AgP2 (space group P2_1/c, #14)
functional: r²SCAN+rVV10
cell volume per atom: 18.7 Å³/atom
experiment: volume 18.76 Å³/atom (diffraction)

SrTiTeO6 (space group P312, #149)
functional: HSE06
cell volume per atom: 13.9 Å³/atom

GdPtSi (space group P6_3/mmc, #194)
functional: r2SCAN
cell volume per atom: 20.4 Å³/atom

FeTi2VO7 (space group P-1)
functional: r²SCAN+U
cell volume per atom: 10.4 Å³/atom

HgMoO4 (space group C2/c, #15)
functional: r2SCAN
cell volume per atom: 13.8 Å³/atom
experiment: volume 13.58 Å³/atom (diffraction)

La2MnGaO6 (space group P2_1/c, #14)
functional: r²SCAN+rVV10
cell volume per atom: 11.9 Å³/atom

RbMgHfF7 (space group Cmcm, #63)
functional: r2SCAN
cell volume per atom: 14.1 Å³/atom

V2CCl2 (space group P-3m1)
functional: r²SCAN+rVV10
cell volume per atom: 14.6 Å³/atom

CsTmCdTe3 (space group Cmcm, #63)
functional: r2SCAN
cell volume per atom: 37.7 Å³/atom
experiment: volume 36.54 Å³/atom (293 K, diffraction)

HgCH4 (space group P2_1/m, #11)
functional: r²SCAN+D4
cell volume per atom: 12.9 Å³/atom

Th7Ni3 (space group P6_3mc, #186)
functional: r2SCAN
cell volume per atom: 25.9 Å³/atom
experiment: volume 26.23 Å³/atom (diffraction)

AgAsO3 (space group C2/m, #12)
functional: r2SCAN
cell volume per atom: 12.7 Å³/atom
experiment: AgAsO3 (Pca21): volume 13.57 Å³/atom (diffraction)

BC2N (space group P3m1, #156)
functional: r2SCAN
cell volume per atom: 5.8 Å³/atom

LuUSe4 (space group Imm2, #44)
functional: r2SCAN
cell volume per atom: 24.3 Å³/atom

Be7BAs3 (space group R3m, #160)
functional: r2SCAN
cell volume per atom: 12.2 Å³/atom

GdUO4 (space group I4_1/amd, #141)
functional: PBE
cell volume per atom: 13.1 Å³/atom

KNa3Sr2SnAs4 (space group P63cm)
functional: r²SCAN+rVV10
cell volume per atom: 28.9 Å³/atom

CeFe4Al8 (space group I4/mmm)
functional: r2SCAN
cell volume per atom: 14.8 Å³/atom

TlIn3Cl4 (space group R3, #146)
functional: r²SCAN+rVV10
cell volume per atom: 28.6 Å³/atom

Ni2Pd3Au2O8 (space group P-1, #2)
functional: r²SCAN+U
cell volume per atom: 13.8 Å³/atom

AgGaI4 (space group P2_1/c, #14)
functional: r²SCAN+rVV10
cell volume per atom: 36.4 Å³/atom

ZrTaO3F3 (space group R3, #146)
functional: r2SCAN
cell volume per atom: 16.1 Å³/atom

LaFeGe3 (space group I4mm, #107), spin-restricted
functional: r2SCAN
cell volume per atom: 18.8 Å³/atom
experiment: LaFeGe3 (I4mm): volume 19.01 Å³/atom (295 K, diffraction)

Ni4Ta2O9 (space group Pbcn, #60)
functional: r²SCAN+U
cell volume per atom: 10.6 Å³/atom